crystal	space group	case	experiment	method	remark	result
RbSr2O6At	R-3	-	-	DFT (PBEsol)	-	harmonic average of the effective mass of holes over crystal directions 2.729 m₀; shear modulus (VRH average) 26.05 GPa; isotropic Young's modulus in the Voigt–Reuss–Hill (VRH) scheme 66.69 GPa; elastic stiffness c11 104.6 GPa; elastic stiffness c12 45.55 GPa
AgSnF6	P-1, No. 2	+1.5% (001) biaxial strain	-	PBEsol+D3(BJ)	-	density of states N(E) averaged over approximately E_F ± 0.2 eV 0.650 states/eV per atom
ZrCo3B	Pm-3m, No. 221	-	-	r2SCAN meta-GGA	-	formation energy from the elements -0.28 eV/atom
Ti2RhPdGa2	P-6m2, No. 187	-	-	TM	-	V/N 14.7 Å3/atom
Pd3FeAg2	P4/mmm, No. 123	-	-	DFT (PBEsol)	doubtful: it relaxed to a cell whose proportions differ from the given one's by over 8%	formation energy from the elements -0.05 eV/atom
Y2ScAlS6	R3, No. 146	-	-	r2SCAN+D3(BJ)	-	formation energy from the elements -2.10 eV/atom
Mg2CdZnTe4	Cm	+1.5% uniaxial strain along [010]	-	r2SCAN meta-GGA	-	frequency of the lowest Γ-point optical mode (negative values denote imaginary frequencies) 36.54 cm⁻¹; orientationally averaged electronic relative permittivity ε_r,∞ 6.125; long-wavelength index of refraction (isotropic average) 2.475
Li3InAl2S6	I-4, No. 82	-	-	PET-MAD-S 1.6 (machine-learned potential)	-	formation energy from the elements -1.39 eV/atom
Fr2Na3I2Cl3	Cm, No. 8	-	-	HSE06 hybrid DFT	-	V/N 37.7 Å3/atom
K2PdCl4	P4/mmm	-	volume = 28.77 Å³/atom (diffraction)	LAK	-	V/N 28.7 Å3/atom
PbTa2O6	P4/mmm, No. 123	-	-	HSE06+BSE	-	refractive index n at 589 nm with electron-hole interaction 2.513
CaSnSeO6	P312, No. 149	-	-	SOGGA11	doubtful: it includes the strain energy of another functional's geometry	formation energy from the elements -1.27 eV/atom
Zr2Mo	Fmmm, No. 69	-	-	OFR2	-	density of states N(E) averaged over approximately E_F ± 0.4 eV 1.438 states/eV per atom
SiPtO4	I41md	-	-	DSH	-	calculated lowest direct band-gap energy E_dir 4.117 eV
Sr2HgF6	Immm	-	-	DFT (PBEsol)	-	V/N 15.3 Å3/atom
Fr2AsIBr4	I4mm, No. 107	-	-	r2SCAN+SOC	-	harmonic average of the effective mass of holes over crystal directions 1.755 m₀
WGeSi	P-62m, No. 189	-	-	PET-OMat-S (machine-learned potential)	-	V/N 15.4 Å3/atom
AuAlSe2	I-42d, No. 122	-	-	r2SCAN+D3(BJ)	-	harmonic average of the effective mass of holes over crystal directions 0.286 m₀
YAgS2	C2/m, No. 12	-	-	MVS	-	effective mass of electrons 0.79 m₀
SiO2	I-42d, No. 122	-	SiO2 (phase not stated): band gap = 8.95 eV	PBEsol0	-	calculated bandgap 8.46 eV
AuAlS2	Pccm, No. 49	-	-	r2SCAN+D3(BJ)	-	frequency of the lowest Γ-point optical mode (negative values denote imaginary frequencies) 47.01 cm⁻¹; orientation-averaged phonon thermal conductivity at 300 K 9.114 W/mK; mean κ_lat of the monoisotopic crystal at T = 300 K 9.172 W/mK
MgZnSe2	Pmn21	-	-	WC	-	V/N 24.6 Å3/atom
SrAl2C2	P-3m1, No. 164	+1% (0001) biaxial strain	-	PET-OMat-S (machine-learned potential)	-	V/N 14.6 Å3/atom
In3AlP3Sb	Pmm2, No. 25	+3% (100) biaxial strain	-	optB88-vdW	-	frequency of the lowest Γ-point optical mode (negative values denote imaginary frequencies) 56.81 cm⁻¹
NH4At	Imm2, No. 44	+2% biaxial (001) strain at constant perpendicular cell length	-	PBEsol+D3	-	calculated lowest direct band-gap energy E_dir 3.409 eV
AgCuAl2Te4	I-42m, No. 121	-	-	r2SCAN meta-GGA	without LO-TO splitting	highest-frequency Γ mode without LO–TO splitting 340 cm⁻¹
CdHg3Zn2Se6	Cm, No. 8	-	-	HSE06 hybrid DFT	-	effective mass of electrons 0.06 m₀
Mg5SSe4	Immm, No. 71	-	-	PBEsol+D3(BJ)	doubtful: it includes the strain energy of another functional's geometry	formation energy from the elements -1.35 eV/atom
MgZnGe2P4	I-4, No. 82	-	-	r2SCAN+SOC	-	formation energy from the elements -0.33 eV/atom
Al5P3AsSb	R3m, No. 160	-	-	MACE-MPA-0 (machine-learned potential)	-	bulk modulus 82 GPa
CoRh2Ir	I-4m2, No. 119	-	-	r2SCAN meta-GGA	-	formation energy from the elements -0.01 eV/atom
SrAuH3	R3m, No. 160	at the lattice parameters of BaAuH3	-	HSE06 hybrid DFT	-	average nearest-neighbour interatomic distance 1.912 Å; average Sr-site bond length (9 nearest neighbors) 2.894 Å